{"compound": "La2MgZrO6", "space_group": "P21/c", "method": "r2SCAN", "density [g/cm³]": 6.11}
{"compound": "hexagonal KNbO₂", "space_group": "P6₃/mmc, #194", "method": "r²SCANh", "band gap by r2SCANh [eV]": 1.87}
{"compound": "MgZnGeTe3", "space_group": "P3m1", "method": "HSE06", "calculated band gap [eV]": 1.8}
{"compound": "NaBa2AgH6", "space_group": "P4/mmm", "method": "r2SCAN", "net magnetic moment [μB/atom]": 0.0}
{"compound": "orthorhombic BiHK₂", "space_group": "Pnma, #62", "method": "r2SCAN", "density [g/cm³]": 3.56, "energy above competing phases [meV/atom]": 15}
{"compound": "orthorhombic GaOCl (gallium oxychloride)", "space_group": "Pca2₁, #29", "method": "derived from a calculation of effective masses (r²SCAN on HSE06+D3's structure, without spin-orbit coupling)", "mean electron mass within the layers in r2SCAN [mₑ]": 0.41}
{"compound": "orthorhombic Cl₂HgPbSe", "space_group": "Cmcm, #63", "method": "r2SCAN", "formation energy [eV/atom]": -0.9}
{"compound": "tetragonal HgSnTe₄Tl₂", "space_group": "I4̄2m, #121", "method": "r²SCAN+rVV10", "net magnetic moment [μB/atom]": 0.0}
{"compound": "CrB-type scandium monosilicide", "space_group": "Cmcm, #63", "method": "PBEsol", "resistivity at 300 K of a square wire 8 nm wide [μΩ cm]": 13.3}
{"compound": "trigonal O₉Sb₂Sr₃Zn", "space_group": "P3̄m1, #164", "method": "r2SCAN", "net magnetic moment [μB/atom]": 0.0}
{"compound": "YbAl2", "space_group": "Fd-3m", "method": "PBEsol", "logarithmic mean energy of the phonons that couple [meV]": 17.6, "product of λ and the phonons' mean square energy [meV²]": 129}
{"compound": "orthorhombic RbS₄Ta₂", "space_group": "Pmm2, #25", "method": "r2SCAN", "calculated band gap [eV]": 0.0}
{"compound": "NaCuZrS3", "space_group": "Cmcm", "method": "r²SCAN, averaged at 300 K", "mean hole mass [mₑ]": 0.68}
{"compound": "Na2LiBi", "space_group": "R3m", "method": "r²SCAN+rVV10", "density [g/cm³]": 4.40, "cohesive energy [eV/atom]": 2.09}
{"compound": "CoTe2", "space_group": "Pa-3", "method": "r2SCAN", "net magnetic moment [μB/atom]": 0.3}
{"compound": "cotunnite-type calcium hydride", "observed": "volume = 12.23 Å³/atom (293 K, diffraction)", "method": "r²SCAN+rVV10", "volume [Å³/atom]": 12}